La2CoO4 (Cmce): calculated and measured properties

Volume: calculated: DFT (PBEsol) 12.9 Å³/atom; MACE-MPA-0 (machine-learned potential) 14.04 Å³/atom | lab: 13.50 Å³/atom (diffraction)